Compound  Space group  Case  Theory  Remark  Result  experiment
MgGaAlSeS2Te  P1  -  LAK  -  cell volume per atom 26.3 Å3/atom  -
ordered Ga$_{0.75}$Al$_{0.25}$N  I$\bar{4}$2m  uniaxial strain ε = -3% along [001]  PBEsol  -  theoretical minimum direct band gap 2.288 eV  Ga0.75Al0.25N (alloy, P63mc): band gap 3.95 eV (film, 106 nm, 300 K, spectroscopic ellipsometry)
Sr$_2$AsI  R$\bar{3}$m  -  r2SCAN  -  density ρ 4.327 g/cm^3; avg. NN distance r$_{NN}$ 3.205 angstrom; lattice parameter along the a axis 4.614 angstrom; average Sr-site bond length (3 nearest neighbors) 3.085 angstrom  -
Ag$_2$GaBSe$_3$S  P1  -  LDA  -  directional harmonic mean hole mass ⟨1/m$_h$*⟩⁻¹ 0.683 mₑ; mixing energy relative to Ag$_2$GaBS$_4$ and Ag$_2$GaBSe$_4$ in the I$\bar{4}$ structure -0.405 meV atom⁻¹  -
ordered Si$_{0.4375}$Ge$_{0.5625}$  P3m1  uniaxial strain ε = +1.6% along [0001]  Tersoff (force field)  -  strain-induced change in total energy 2.721 meV atom⁻¹; σ$_{uniaxial}$ (tensile > 0) 2.533 GPa  -
Zn$_3$TiRh$_4$  P4/mmm  lattice parameters set to Al$_3$TiRh$_4$ values  PBEsol  -  theoretical band gap 0.00 eV  -
Y$_2$NiAg  Amm2  +4.5% [001]/[100] shear strain  r2SCAN+rVV10  -  D(E) averaged from about 0.2 eV below to about 0.2 eV above E$_F$ 0.628 states/eV per atom; average electron speed at the Fermi level 4.138 10⁵ m/s; strain-induced change in total energy 3.689 meV atom⁻¹; σ$_{shear}$ 1.199 GPa  -
Pb$_2$Cd$_2$S$_3$Se  R$\bar{3}$m  +2.4% [1$\bar{1}$00]/[0001] shear strain  HSE06  -  theoretical minimum direct band gap 1.409 eV; strain-induced change in total energy 1.402 meV atom⁻¹; σ$_{shear}$ 0.783 GPa  -
ordered Sn$_{0.125}$Si$_{0.875}$  I$\bar{4}$2m  (001) in-plane biaxial strain of -1%  rev-vdW-DF2  -  strain-induced change in total energy 2.086 meV atom⁻¹; mean in-plane stress (negative in compression) -1.504 GPa  -
SrAg$_4$  I4/mmm  -  PBEsol  -  resistivity ρ at 300 K 12.1 uOhm cm  -
CaCd3O4  Pm-3m  -  LDA  -  D(E) averaged from about 0.2 eV below to about 0.2 eV above E$_F$ 0.086 states/eV per atom  -
AuInGe$_2$O$_6$  R3  -  r2SCAN+rVV10  -  cell volume per atom 10.6 Å3/atom  -
epsilon-Au$_3$In  -  uniaxial strain ε = -3% along [001]  PBEsol  -  lowest q = 0 optical phonon frequency ν$_{opt}$ (minus sign if imaginary) 51.86 1/cm  -
Zr5TiN6  P-3m1  -  r2SCAN  -  cell volume per atom 11.6 Å3/atom  -
Rh$_4$CuAl$_5$  P$\bar{6}$m2  -  vdW-DF-C09  -  D(E) averaged from about 0.2 eV below to about 0.2 eV above E$_F$ 0.595 states/eV per atom  -
Cs$_2$SrCdCl$_6$  Fm$\bar{3}$m  -  PET-MAD-S 1.6+D3(BJ) (machine-learned potential)  -  cell volume per atom 31.8 Å3/atom  -
SrMg$_6$Al$_2$  P4/mmm  -  PET-OMat-S (machine-learned potential)  -  bulk modulus B 36 GPa  -
MgHfIr$_2$  Fm$\bar{3}$m  -  AM05  -  D(E) averaged from about 0.2 eV below to about 0.2 eV above E$_F$ 0.093 states/eV per atom  -
Ru$_5$Ni  P4/mmm  -  PET-OMat-S (machine-learned potential)  -  G$_{VRH}$ 148.1 GPa; isotropic Young's modulus in the Voigt–Reuss–Hill (VRH) scheme 375.2 GPa; stiffness matrix element C11 503.8 GPa; stiffness matrix element C12 99.52 GPa; stiffness matrix element C13 209.3 GPa; stiffness matrix element C33 365.0 GPa  -
Ba$_4$Sn$_2$SeS$_7$  P1  -  RS-DDH  doubtful: the cells may differ in a second way, such as a distortion that only some of them made, so their differences needn't come from the stated change  theoretical band gap 3.62 eV  -
HfAg  P21/m  on the lattice of HfPd  HSE12s  -  theoretical band gap 0.00 eV  -
La$_2$ScInN  P4/mmm  -  PBEsol  -  theoretical band gap 0.00 eV  -
CaCdBi  I4/mmm  -  HSE06  -  E$_{form}$ -0.55 eV atom⁻¹  -
Ag$_2$HgSnS$_2$Te$_2$  Fmm2  -  HSE12+SOC  -  cell volume per atom 29.1 Å3/atom  -